Calculated properties

Calculations on gallium monoarsenide in P6$_3$/mmc, No. 194 with LDA yield a volume per atom of 18.8 A^3/atom. In the lab, GaAs (F-43m) shows a volume of 22.59 Å³/atom (diffraction).
Calculations on CsLaAl$_2$As$_2$ in Pm, No. 6 with PBE yield a volume per atom of 35.1 A^3/atom.
With SevenNet-l3i5 (machine-learned potential), we obtain for perovskite-type rubidium niobate in Amm2, No. 38 a volume per atom of 14.5 A^3/atom. Experimentally, it has a volume of 13.63 Å³/atom (300 K, diffraction).
With PET-OMat-S (machine-learned potential), we obtain for Sn₃SSeTe in P3m1 a volume per atom of 28.6 A^3/atom.
Calculations on SnSi2O6 in C2 with PBEsol yield a volume per atom of 14.1 A^3/atom.
Calculations on BaSr$_2$Zr$_3$O$_9$ in Cmmm, No. 65 with PBE yield a volume per atom of 14.8 A^3/atom.
Calculations on CuSc$_2$Al$_3$O$_8$ in P1, No. 1 with PBE yield a volume per atom of 10.9 A^3/atom.
Calculations on AgTe in Pnma (-2.4% biaxial strain in the (001) plane) with PBE yield a volume per atom of 26.9 A^3/atom. Experimentally, unstrained AgTe (Pnma) has a volume of 25.74 Å³/atom (diffraction).
Calculations on Mn$_2$Ir$_4$HgGe in R$\bar{3}$m, No. 166 (+1.5% biaxial strain in the (0001) plane) with PBE yield a volume per atom of 15.2 A^3/atom.
Calculations on Ti3CN2 in P21/m (-2% biaxial strain in the (001) plane) with GFN1-xTB (tight binding) yield a volume per atom of 9.2 A^3/atom.
With r2SCAN, we obtain for CaCO3 in Pnma (+0.8% biaxial strain in the (001) plane) a volume per atom of 12.5 A^3/atom. In the lab, unstrained CaCO3 (Pnma) shows a volume of 11.35 Å³/atom (diffraction).
With PET-OMat-S+D3(BJ) (machine-learned potential), we obtain for WMo3S8 in P-6m2 (+1.5% uniaxial strain along [11-20]) a volume per atom of 17.7 A^3/atom.
With PBE, we obtain for CrNi$_3$Tl$_2$Se$_4$ in P$\bar{4}$m2, No. 115 (+0.5% uniaxial strain along [001]) a volume per atom of 21.7 A^3/atom.
Calculations on KLiPbN$_2$ in P$\bar{4}$m2, No. 115 with PET-MAD-S 1.6 (machine-learned potential) yield a volume per atom of 18.7 A^3/atom.
With vdW-DF2, we obtain for WMoSe$_4$ in P$\bar{3}$m1, No. 164 a volume per atom of 23.5 A^3/atom.
With PBEsol, we obtain for PdAg2ZnAl4 in Amm2 (-0.8% biaxial strain in the (010) plane) a volume per atom of 15.7 A^3/atom.